First-principles data

| compound | space group | case | method | remark | result | experiment |
|---|---|---|---|---|---|---|
| orthorhombic LiPbAlP$_2$ | Pmmm, no. 47 | with the lattice vectors of LiPbAlAs$_2$ | PBE | - | density of states N(E) averaged over approximately E$_F$ ± 0.2 eV 0.528 states/eV per atom | - |
| delta-MoN | P63mc | +1% biaxial strain in the (0001) plane | LDA | - | theoretical bandgap 0.00 eV | unstrained MoN (hexagonal, ordered, P63mc): band gap 0 eV (a metal, no gap) |
| monoclinic Au$_2$CuSn$_3$ | C2/m, no. 12 | +1% uniaxial strain parallel to [010] | PBE | - | density of states N(E) averaged over approximately E$_F$ ± 0.4 eV 0.370 states/eV per atom; stress along the uniaxial loading direction (positive for tension) 0.247 GPa | - |
| monoclinic ZrTiCl$_8$ | P2, no. 3 | - | PBE+D3(BJ) | - | theoretical lowest direct bandgap 2.508 eV | - |
| FeCl2 | C2/m | on the lattice of MnCl2 | rev-vdW-DF2 | - | mean distance to the closest neighbouring atom 2.472 Å; average of the 6 shortest interatomic distances from the Fe site 2.487 Å | - |
| hexagonal InScAsI | P$\bar{6}$m2, no. 187 | - | rev-vdW-DF2 | - | heat of formation -0.67 eV atom⁻¹ | - |
| tetragonal CaCdF$_4$ | P4/mmm, no. 123 | - | HSE06 | - | theoretical bandgap 6.16 eV | - |
| cubic CsRbSnI$_6$ | F$\bar{4}$3m, no. 216 | +2.25% uniaxial deformation along [111], cell otherwise fixed | PBEsol | - | theoretical bandgap 0.00 eV | - |
| Sr2CuO2Br2 | I4/mmm | +2.4% biaxial strain in the (100) plane | PBE+D3(BJ) | - | mean atomic volume 20.1 Å³ per atom | unstrained Sr2CuO2Br2 (I4/mmm): volume 19.50 Å³/atom (diffraction) |
| HfZrO$_3$Te | - | 2D slab, -1% uniaxial strain along the shortest lattice vector | PBEsol | - | theoretical lowest direct bandgap 1.530 eV | - |
| rhombohedral Mn$_3$PO$_7$ | R3m, no. 160 | - | PBE+U | - | maximum site-projected spin moment 4.030 μ_B | - |
| GaS | - | sheet, +1.6% uniaxial strain along a shortest lattice vector | PW91 | - | ionization potential 6.25 eV | - |
| hexagonal MoReS$_4$ | P$\bar{6}$m2, no. 187 | with the lattice vectors of MoReSe$_4$ | rev-vdW-DF2 | - | magnetization M 0.03 Bohr magnetons per atom | - |
| In3PAsSb | Imm2 | - | PET-MAD-S 1.6 (machine-learned potential) | - | lowest zone-centre optic mode frequency (negative when imaginary) 47.44 cm⁻¹ | - |
| trigonal Pt$_3$S$_4$Se$_2$ | P$\bar{3}$m1, no. 164 | biaxially strained by +3% in the (0001) plane | rev-vdW-DF2 | doubtful: it includes the strain energy of another functional's geometry | energy relative to the unstrained structure 34.68 meV per atom | - |
| trigonal MgCd$_2$ZnO$_4$ | P3m1, no. 156 | - | PBEsol | without LO-TO splitting | highest phonon wavenumber at q = 0 (without LO–TO splitting) 575 cm⁻¹ | - |
| trigonal Ga$_5$AlP$_6$ | P3m1, no. 156 | +2.25% [0001]/[1$\bar{1}$00] shear strain | PBEsol | - | theoretical bandgap 1.30 eV | - |
| rhombohedral PtCo$_3$GeS$_2$ | R$\bar{3}$m, no. 166 | - | PBEsol | - | density of states N(E) averaged over approximately E$_F$ ± 0.2 eV 0.866 states/eV per atom; spin polarisation near the Fermi level -1.91 %; maximum site-projected spin moment 0.741 μ_B | - |
| cubic perovskite CsSnBr$_3$ | - | - | PBEsol | - | mean atomic volume 38.7 Å³ per atom | - |
| trigonal GeSnS$_3$Se | P3m1, no. 156 | - | r2SCAN+rVV10 | doubtful: the gap is so narrow that the bands may be crossed or inverted | theoretical bandgap 0.10 eV | - |
| hexagonal Mg$_2$MoP$_2$F | P$\bar{6}$m2, no. 187 | - | PBEsol | - | density of states N(E) averaged over approximately E$_F$ ± 0.2 eV 0.273 states/eV per atom | - |
| PdInSi | I4mm | - | PBEsol | - | density of states N(E) averaged over approximately E$_F$ ± 0.2 eV 0.414 states/eV per atom | - |
| trigonal LiHgB$_2$C$_2$ | P$\bar{3}$m1, no. 164 | at p = 2 GPa | PBE+D3(BJ) | - | lattice parameter a 2.747 Å; unit-cell edge length c 9.181 Å; density 7.006 g cm⁻³; mean distance to the closest neighbouring atom 1.900 Å; minimum distance from Hg to its nearest neighbors 2.747 Å; maximum first-shell bond length around mercury 2.747 Å | - |
| WMoS$_4$ | - | 2D slab | PBE | - | mean distance to the closest neighbouring atom 2.414 Å; separation of the outermost nuclei along the surface normal 3.133 Å; lattice parameter a 3.186 Å; lattice parameter b 5.519 Å; average of the 3 shortest interatomic distances from the S site 2.416 Å | - |
| monoclinic Hf$_4$ZnSn | C2/m, no. 12 | biaxially strained by -1.5% in the (001) plane | PBEsol | - | lattice parameter a 10.47 Å; lattice parameter b 3.591 Å; unit-cell edge length c 6.698 Å; density 12.45 g cm⁻³; mean distance to the closest neighbouring atom 2.896 Å; minimum distance from Sn to its nearest neighbors 2.985 Å | - |
| fluorite-type NiSi$_2$ | - | at p = 8 GPa | WC | - | density of states N(E) averaged over approximately E$_F$ ± 0.2 eV 0.293 states/eV per atom; mean Fermi velocity ⟨v$_F$⟩ 6.494 10⁵ m/s | - |
| tetragonal Mg$_2$ZnO$_3$ | I4/mmm, no. 139 | biaxially strained by -0.8% in the (001) plane | optB88-vdW | - | orientationally averaged effective hole mass (harmonic average) 0.879 m_0; energy relative to the unstrained structure 1.381 meV per atom; average in-plane stress (σ$_{xx}$ + σ$_{yy}$)/2 (tensile > 0) -2.489 GPa | - |
| K2GeF6 | P-3m1 | on the lattice of K2IrF6 | r2SCAN+D3(BJ)-ATM | - | theoretical bandgap 7.08 eV | - |
| monoclinic IrPt$_3$Si$_4$ | Pm, no. 6 | -2% uniaxial strain parallel to [001] | PBEsol | - | lattice parameter a 5.485 Å; lattice parameter b 3.629 Å; unit-cell edge length c 5.830 Å; density 12.73 g cm⁻³; mean distance to the closest neighbouring atom 2.404 Å; minimum distance from Ir to its nearest neighbors 2.391 Å | - |
| orthorhombic CoPtB | Ima2, no. 46 | - | PET-OMat-S (machine-learned potential) | - | mean atomic volume 10.7 Å³ per atom | - |
| trigonal MoO$_2$ | P$\bar{3}$m1, no. 164 | - | r2SCAN+D3(BJ) | - | density of states N(E) averaged over approximately E$_F$ ± 0.2 eV 0.529 states/eV per atom; mean Fermi velocity ⟨v$_F$⟩ 3.328 10⁵ m/s; relative energy E$_{rel}$ (reference: Fd$\bar{3}$m structure) -20.90 meV per atom | - |
| Mo$_3$S$_4$Se$_2$ | - | 2D slab | PBE | doubtful | ionization potential 5.46 eV | - |